First-principles data

LiAuZn2 in Fm-3m was studied in DFT (r2SCAN), where its energy of formation equals -0.38 eV/atom.
Li9MgB9 in Cm was studied in DFT (r2SCAN), where its energy of formation equals -0.19 eV/atom.
RbNa2CuO2 in I4/mmm was studied in r2SCAN+rVV10, where its energy of formation equals -1.24 eV/atom.
Within r2SCAN+rVV10, Li2SnBi in P4/mmm is found to have an energy of formation of -0.35 eV/atom.
As measured, HfO2 (phase not stated) has a formation enthalpy of -1140 kJ/mol (298 K). Within hybrid DFT (HSE06), o-hafnium oxide in Pca2_1 is found to have an energy of formation of -3.61 eV/atom.
Ba3(BO3)As in P6_3/mmc was studied in DFT (r2SCAN), where its energy of formation equals -2.54 eV/atom.
CaCr2As2 in I4/mmm was studied in DFT (r2SCAN), where its energy of formation equals -0.65 eV/atom.
TiCuBe2 in R-3m was studied in DFT (r2SCAN), where its energy of formation equals -0.20 eV/atom.
Within r2SCAN+rVV10, RbSbTe2 in R-3m is found to have an energy of formation of -0.61 eV/atom.
In experiments on YN (fcc, Fm-3m), the formation enthalpy is -71.5 kcal/mol (298 K). Within DFT (r2SCAN), yttrium nitride (YN) in P6_3/mmc (treated as non-magnetic) is found to have an energy of formation of -1.85 eV/atom.
Within r2SCAN+rVV10, Cs2NaBiCl6 in I4/m is found to have an energy of formation of -1.94 eV/atom.
Within DFT (r2SCAN), Ti2TaN3 in Immm is found to have an energy of formation of -1.67 eV/atom.
DyHgPb in P-62m was studied in DFT (r2SCAN), where its energy of formation equals -0.39 eV/atom.
Within r2SCAN+rVV10, orthorhombic SrSnO3 in Pnma is found to have an energy of formation of -2.57 eV/atom.
Rb2BiSbTe4 in R-3m was studied in r2SCAN+rVV10, where its energy of formation equals -0.67 eV/atom.
Within DFT (r2SCAN), Mg2Pd5HgTl2 in R-3m is found to have an energy of formation of -0.40 eV/atom.
Na2BeTiO4 in I-4 was studied in DFT (r2SCAN), where its energy of formation equals -2.68 eV/atom.
LaSiP3 in P21/c was studied in DFT (r2SCAN), where its energy of formation equals -0.87 eV/atom.
Ba2AuCdPb6 in Cm was studied in DFT (r2SCAN), where its energy of formation equals -0.42 eV/atom.
Hg2W2TeSe3 in P3m1 (no spin) was studied in r2SCAN+rVV10, where its energy of formation equals -0.33 eV/atom.
Within DFT (r2SCAN), Mg2InGa in Fm-3m is found to have an energy of formation of -0.09 eV/atom.
As measured, Cs2SbBr6 (I41/amd) has a formation enthalpy of -268.3 kcal/mol, or -1.293 eV/atom (298 K). Within r2SCAN+rVV10, Cs2SbBr6 in Fm-3m is found to have an energy of formation of -1.33 eV/atom.
Within hybrid DFT (HSE06), defect chalcopyrite Hg2SnSe4 in I-4 is found to have an energy of formation of -0.35 eV/atom.
Within DFT (r2SCAN), Pd3Sb in I4/mmm is found to have an energy of formation of -0.37 eV/atom.
BaCrTe2 in Cmcm was studied in r2SCAN+rVV10, where its energy of formation equals -1.09 eV/atom.
In experiments on PdCl2 (phase not stated), the formation enthalpy is -199 kJ/mol (298 K). palladium(II) chloride (PdCl2) in Immm was studied in r2SCAN+rVV10, where its energy of formation equals -0.67 eV/atom.
LuInSn2 in P4/mmm was studied in r2SCAN+rVV10, where its energy of formation equals -0.38 eV/atom.
Experiment gives LaOF (R-3m) a formation enthalpy of -1211 kJ/mol (powder, 298 K, oxide melt drop solution calorimetry). Within optB86b-vdW, rhombohedral lanthanum oxyfluoride is found to have an energy of formation of -3.92 eV/atom.
Ba(SeCN)2 in C2/c was studied in r2SCAN+rVV10, where its energy of formation equals -0.45 eV/atom.
As measured, MgF2 (P42/mnm) has a formation enthalpy of -1113 kJ/mol (298 K). MgF2 in Pbcn was studied in DFT (r2SCAN), where its energy of formation equals -3.83 eV/atom.
YHfN2 in R-3m was studied in DFT (r2SCAN), where its energy of formation equals -1.98 eV/atom.
ordered Ba0.5Ca0.5Be2As2 in P-3m1 was studied in r2SCAN+rVV10, where its energy of formation equals -0.72 eV/atom.